crystal & space group & system & expt. & theory & remark & result \\
\hline
beta-anhydrous magnesium chloride & P-3m1 & - & volume 22.68 Å³/atom (diffraction) & PBE+D4 & - & volume 22.2 Å³/atom \\
thorium chloride (ThCl$_4$) & I4$_1$/amd & neutral Cl-site vacancy, 30-atom cell & - & LDA & - & net spin moment of the cell 0.997 μB; largest spin moment on one atom 0.276 μB \\
CdBe$_4$Au$_3$ & R3 & - & - & r2SCAN & - & density of states within about 0.4 eV of the Fermi level 0.194 states/eV per atom \\
CdMn$_3$Te$_4$ (10-10) & P-3m1 & 3.7 Å film & - & PBE & not the ground state & magnetic moment 1.55 μB/atom \\
TiIrO4 & Cmmm & - & - & PBEsol & - & lattice constant a 6.410 Å; lattice constant b 6.449 Å; lattice constant c 3.059 Å; density 7.985 g/cm³; mean distance to the nearest neighbour 1.969 Å; shortest distance between two atoms 1.967 Å \\
Al$_2$Cu & P-3m1 & - & Al2Cu (I4/mcm): volume 14.96 Å³/atom (diffraction) & EAM (force field) & doubtful: it relaxed to a cell whose proportions differ from the given one's by over 8% & volume 13.8 Å³/atom \\
Zr2NbCN2 & Imm2 & O substituting for N (site 2 of 2), 1 in 10 & - & r2SCAN & - & lattice constant a 3.232 Å; lattice constant b 4.575 Å; lattice constant c 9.679 Å; mean distance from the doped site to its 6 nearest neighbours 2.368 Å; change in volume per atom 0.198 % \\
Pb$_2$HfTiO$_6$ & Pmm2 & La-for-Hf substitution, 1 in 4 & - & PBE & - & lattice constant a 3.979 Å; lattice constant b 7.853 Å; lattice constant c 4.857 Å; mean distance from the doped site to its 6 nearest neighbours 2.470 Å; change in volume per atom 8.970 % \\
elemental iron (Fe) & Fm-3m & (110) face, 12.0 Å film & Fe (α (bcc), Im-3m): mean surface energy 2.2 J/m² & r2SCAN & doubtful: it includes the strain energy of another functional's geometry & surface energy 3.41 J/m2 \\
zinc-blende carborundum (110) & - & 10.8 Å film, hydrogen-capped & - & PBE+D3(BJ) & - & electron affinity 3.27 eV \\
IrNi$_2$Cu (110) & Pmmm & 6.3 Å film & - & PW91 & - & density of states within about 0.2 eV of the Fermi level 1.733 states/eV per atom \\
FeTi$_2$S$_4$ (001) & C2/m & 10.1 Å film & - & r2SCAN & - & work function 5.10 eV \\
ordered Sn$_{0.75}$Ge$_{0.25}$O$_2$ & Immm & - & - & PBE & - & lattice constant a 6.320 Å; lattice constant b 6.714 Å; lattice constant c 6.732 Å \\
TiAgZn$_3$P$_4$ & P-43m & - & - & LDA & doubtful & density of states within about 0.4 eV of the Fermi level 0.376 states/eV per atom \\
HfTaC$_2$ (11-20) & R-3m & 9.7 Å film & - & PBE & - & work function 3.71 eV \\
ordered In$_{0.5}$Ga$_{0.5}$As & P3m1 & - & In0.5Ga0.5As (alloy, F-43m): band gap 0.81 eV & HSE06 & - & calculated smallest direct gap 0.471 eV \\